DFT results

| crystal | symmetry | system | theory | remark | result | experiment |
|---|---|---|---|---|---|---|
| LaSH | P4/nmm | - | r²SCAN | - | cell volume per atom 18.2 Å^3/atom | - |
| AlB2-type VB2 | P6/mmm | neutral N interstitial, 24-atom cell, B-rich | r²SCAN | - | formation energy 5.14 eV | - |
| HfSn3O8 | P2/m | neutral O vacancy (site 4 of 4), simulation box of 24 atoms | GGA-PBE | - | average outward displacement of the defect's nearest neighbors 0.008 Å; largest atomic shift in the host crystal 0.153 Å | - |
| Li4PH | I4_1/a | - | vdW-DF2 | - | Debye temperature from elastic constants 555.7 K | - |
| CdI2-type GeI2 | P-3m1 | - | LDA | - | calculated smallest valence-to-conduction band gap at the same k-point 1.891 eV | band gap 2.59 eV (optical measurement) |
| Nb3Co8Al | C2/m | - | r²SCAN | doubtful: it includes the strain energy of another functional's geometry | formation energy per atom -0.09 eV atom⁻¹ | - |
| SnGe | P-3m1 | Sb substituting for Ge, 1 in 18 | GGA-PBEsol | - | density of states within about 0.4 eV of the Fermi energy 0.268 states/eV per atom | - |
| (001)-oriented LiGaO2 surface | I4_1/amd | 8.5 Å slab | SevenNet-l3i5 (machine-learned potential) | - | γ_surf 0.99 J/m2 | - |
| Ti2OS2 | P-6m2 | (11-20) surface, 5.0 Å film | SevenNet-l3i5 (machine-learned potential) | - | γ_surf 1.03 J/m2 | - |
| (11-20)-oriented SnSi3C4 surface | P3m1 | 6.4 Å slab | LDA | - | electron affinity χ 4.72 eV | - |
| MgZnSi2O6 | R3 | neutral interstitial F, simulation box of 40 atoms | HSE06@PBE | - | calculated energy separation between the highest filled and lowest empty states 3.574 eV; total spin magnetic moment of the cell 1 μB; largest atomic spin magnetic moment 0.370 μB | - |
| CaBe2Ge2 | P4/nmm | Ge-site Ga (4-fold site), 12.5% Ga doping | GGA-PBE | - | a 4.008 Å; length of lattice vector c 9.939 Å; mean distance between the dopant and its 4 nearest neighbours 2.421 Å; volume change per atom -0.488 % | - |